| Formula | Space group | Case | Theory | Remark | Result | measured |
|---|---|---|---|---|---|---|
| monoclinic LiP | No. 14 | point defect Te_P (4-fold site), 1 in every 32 substituted | SevenNet-l3i5 (machine-learned potential) | - | substitution energy 0.2 eV | - |
| rhombohedral Ta4Mo3 | No. 166 | point defect Ti_Ta (site 1 of 2), 1 in every 16 substituted | r2SCAN | - | lattice constant a 4.560 Å; lattice constant c 19.65 Å; mean distance from the doped site to its 14 nearest neighbours 2.983 Å; change in volume per atom -0.240 % | - |
| CuAu-ordered CuInS2 | P-4m2 | - | r2SCAN | - | lattice constant a 3.933 Å; lattice constant c 5.487 Å; density 4.745 g/cm³; mean distance to the nearest neighbour 2.357 Å; mean distance from S to its 4 nearest neighbours 2.401 Å | a = 3.932, c = 5.498 Å (single crystal, single-crystal X-ray diffraction); CuInS2 (chalcopyrite, I-42d): density 4.75 g/cm³ |
| ThPb3 | - | (111) film, about 11 Å thick, with Sn for the outermost Pb | r2SCAN | - | calculated band gap 0.0 eV | - |
| cubic AgInBi | No. 216 | (110) slab, 9.6 Å slab | HSE03 | - | calculated band gap 0.0 eV | - |
| AlGaSeSTe | Cc | - | HSE06 | - | onset of strong absorption (10 per μm) 3.552 eV; reflectance at 589 nm 18.54 %; refractive index at 589 nm 2.512; extinction coefficient at 589 nm 0.000; refractive index at 193 nm 2.518; extinction coefficient at 193 nm 2.065 | - |
| monoclinic Zr2TiRuN4 | No. 11 | (010) slab, 8.0 Å slab | EV93 | - | density of states within about 0.2 eV of the Fermi level 0.361 states/eV per atom | - |
| hexagonal InYGa | No. 189 | - | PBEsol | - | formation energy -0.6 eV/atom | - |
| monoclinic CsRb3Cu2As2 | No. 6 | - | PET-OMat-S (machine-learned potential) | - | bulk modulus 17 GPa | - |
| InGa5P3As3 | P3m1 | Zn substituting for In, 1 in 4 | r2SCAN | doubtful | net spin moment of the cell 0.556 μB; largest spin moment on one atom 0.062 μB | - |
| BaCa3Sb2O | I4mm | - | HSE06 | - | formation energy -1.8 eV/atom | - |
| orthorhombic MgCdSSe | No. 31 | (100) slab, 10.4 Å slab | TASK | - | ionization energy 6.3 eV | - |
| monoclinic Pb4SnSSe4 | No. 12 | (110) slab, 8.1 Å slab | LDA | - | ionization energy 4.9 eV | - |
| LaNbO4 | P2/c | - | PBEsol | - | formation energy -3.2 eV/atom | - |
| monoclinic InAl4AsSbP3 | No. 8 | - | r2SCAN | - | hole mass (harmonic mean over directions) 0.343 m_e; energy of mixing from InAl4AsSb4 and InAl4AsP4 in the Imm2 structure 32.89 meV/atom | - |
| orthorhombic CaF2 | No. 62 | - | PBEsol | - | calculated widest gap near the Fermi level 7.666 eV; calculated gap between filled and empty levels 7.666 eV | CaF2 (Fm-3m): band gap 12.0 eV (approximate value) |
| monoclinic CdSb2Se4 | No. 12 | point defect Hf_Sb, 1 in every 12 substituted | HSE06+D3(BJ) | - | calculated widest gap near the Fermi level 0.859 eV; calculated gap between filled and empty levels 0.000 eV | - |
| tetragonal Cs2SrMgBi2 | No. 115 | point defect Sr_Cs^0, 24-atom simulation cell, with respect to the elemental phases | r2SCAN+D4 | doubtful: it includes the strain energy of another functional's geometry | formation energy 0.6 eV | - |
| monoclinic Hf2WAl2Ga | No. 12 | - | MACE-MPA-0 (machine-learned potential) | - | shear modulus (Hill average) 81.26 GPa; Young's modulus (Hill average) 207.7 GPa; highest zone-centre vibration of the computed cell 306.9 cm⁻¹; energy of mixing from Hf2WAl3 and Hf2WGa3 in the R-3m structure -14.26 meV/atom; Poisson's ratio (Hill average) 0.278; longitudinal speed of sound in a polycrystal 4.960 km/s | - |
| tetragonal Cs2MoOF5 | No. 107 | - | HSE06 | - | calculated band gap 3.4 eV | - |
| TaNb2 | Cmmm | neutral Ta-on-Nb antisite (next to 8 Nb), 24-atom cell, Ta-rich | r2SCAN | - | formation energy 0.0 eV | - |
| IrPTe | P21/c | - | PBEsol | doubtful | mean electronic relative permittivity 18.69; long-wavelength refractive index (mean over directions) 4.324 | - |
| trigonal K3HfTa2O9 | No. 164 | point defect Ru_Ta, 1 in every 6 substituted | PBEsol | - | density of states within about 0.4 eV of the Fermi level 0.309 states/eV per atom | - |
| tetragonal HfSiC2 | No. 115 | - | HSE06 | - | calculated widest gap near the Fermi level 0.486 eV; calculated gap between filled and empty levels 0.486 eV | - |
| trigonal Nb2W2S7Te | No. 156 | point defect Sb_Nb (3-fold site), dopant: Sb, 25% | LDA | - | density of states within about 0.4 eV of the Fermi level 0.378 states/eV per atom | - |
| tetragonal Y2RuIr3Si4 | No. 115 | - | HSE06 | - | density of states within about 0.4 eV of the Fermi level 0.379 states/eV per atom | - |
| delafossite YCuO2 | R-3m | Ti substituting for Y, 1 in 7 | r2SCAN | - | net spin moment of the cell 1 μB | - |
| U2PtC2 | I4/mmm | - | HSE06 | - | calculated band gap 0.0 eV | band gap 0 eV (tetragonal, a metal, no gap) |
| orthorhombic WTi2IrO8 | No. 35 | point defect F_O (site 2 of 4), dopant: F, 12.5% | r2SCAN | - | lattice constant a 6.820 Å; lattice constant b 6.667 Å; lattice constant c 5.787 Å; mean distance from the doped site to its 3 nearest neighbours 2.173 Å; change in volume per atom 2.094 % | - |
| cubic CsMnCl3 | - | point defect Bi_Mn, 1 in every 8 substituted | PBEsol | - | calculated widest gap near the Fermi level 1.251 eV; calculated gap between filled and empty levels 0.000 eV | - |
| TaNb3VN5 | Amm2 | neutral Ta vacancy, 50-atom cell, from the pure elements | PBEsol | - | formation energy 3.6 eV | - |
| Hf2TaNi | P4/mmm | (110) surface, 11.0 Å film | r2SCAN | - | surface energy 2.0 J/m2 | - |